Formula	Symmetry	experimental value	Theory	Formation energy per atom [eV per atom]
Ti2Ni3Rh3	Pmmm	-	r2SCAN meta-GGA	-0.58
barium lanthanum cobalt oxide BaLa2CoO5	P4/mbm	-	r2SCAN meta-GGA	-2.91
Fe2P-type Pt2Ge	-	-	r2SCAN+rVV10	-0.36
MoRu3P2	Pmc21	-	r2SCAN meta-GGA	-0.55
beryllium molybdenum oxide Be15MoO16	I-42m	-	r2SCAN meta-GGA	-2.67
Pr24Mg7Pt intermetallic	P4/mmm	-	r2SCAN meta-GGA	-0.06
Ag8Cd15Al8SnS32	I-4	-	HSEsol	-0.80
beryllium tungsten sulfide Be15WS16	I-43m	-	r2SCAN meta-GGA	-1.04
NbNi3	Pmmn	formation enthalpy = -130 kJ/mol (give or take 0.049, by calorimetry)	r2SCAN meta-GGA	-0.28
inverse perovskite InTi3C	-	-	r2SCAN meta-GGA	-0.65
niobium iridium carbide Nb15IrC8	Cm	-	r2SCAN meta-GGA	-0.53
strontium niobium oxide Sr4Nb5O15	C2/m	-	r2SCAN meta-GGA	-3.14